## BPS4 (I222)
HSE06 results
calculated band gap: 3.27 eV
measured: BPS4 (alloy, Ibam): band gap 3.3 eV (UV-vis-NIR spectroscopy)